First-principles data

We ran rev-vdW-DF2 on WOS (space group P6̄m2, No. 187) and found that its volume is 14.6 Å³/atom. We ran SevenNet-0 (machine-learned potential) on Ge₁₁C (space group P3m1, No. 156) and found that its volume is 21.4 Å³/atom. When Al4SbAs3 (space group P-43m) is calculated with DFT-PBEsol, the volume is 24.4 Å³/atom. As measured, unstrained SiC (F-43m) has a volume of 10.35 Å³/atom (diffraction). When 3C-silicon carbide (space group F4̄3m, No. 216) (ε_biax = -2% in the (111) plane) is calculated with rSCAN, the volume is 10.0 Å³/atom. When Y₂CdS₄ thiospinel (under 0.5 GPa pressure) is calculated with MACE-MPA-0+D3(BJ) (machine-learned potential), the volume is 24.9 Å³/atom. As measured, unstrained GeO2 (P42/mnm) has a volume of 9.26 Å³/atom (diffraction). When cristobalite-type germanium dioxide (space group P4₁2₁2, No. 92) (-0.5% strain applied along the [110] axis) is calculated with DFT-PBEsol, the volume is 14.8 Å³/atom. Measurements on PbHfO3 (Pbam) find a volume of 14.12 Å³/atom (diffraction). We ran PET-OMat-S (machine-learned potential) on lead hafnate (space group R3m, No. 160) and found that its volume is 14.6 Å³/atom. We ran DFT-PBE on ordered PbS₀.₅Se₀.₅ (space group P2₁/m, No. 11) (+2.4% strain applied along the [001] axis) and found that its volume is 28.8 Å³/atom. When HfTiZr₂O₈ (space group I4̄2m, No. 121) (-0.75% strain applied along the [001] axis) is calculated with PET-OMat-S (machine-learned potential), the volume is 11.2 Å³/atom. When MgB2Si2 (space group Pnnm) is calculated with DFT (r2SCAN), the volume is 13.7 Å³/atom. We ran EAM (force field) on Co₃Ni (space group P2/m, No. 10) (+1.5% strain applied along the [001] axis) and found that its volume is 11.3 Å³/atom. When Hf₄SnGeSi₂O₁₆ (space group P4̄m2, No. 115) (-0.8% strain applied along the [001] axis) is calculated with MACE-MPA-0 (machine-learned potential), the volume is 11.8 Å³/atom. In the lab, PbTe (Fm-3m) shows a volume of 33.36 Å³/atom (120 K, diffraction). We ran DFT (LDA) on B1 lead telluride and found that its volume is 32.7 Å³/atom. We ran DFT (r2SCAN) on Pb₃ZrNb₂O₉ (space group Cmmm, No. 65) (ε_biax = +0.8% in the (001) plane) and found that its volume is 13.9 Å³/atom. Experiment gives ZrO2 (P21/c) a volume of 11.70 Å³/atom (diffraction). When orthorhombic-II zirconia is calculated with DFT-PBE, the volume is 10.3 Å³/atom. We ran SevenNet-0 (machine-learned potential) on Ti4CrFe2Cu (space group R3m) and found that its volume is 13.5 Å³/atom.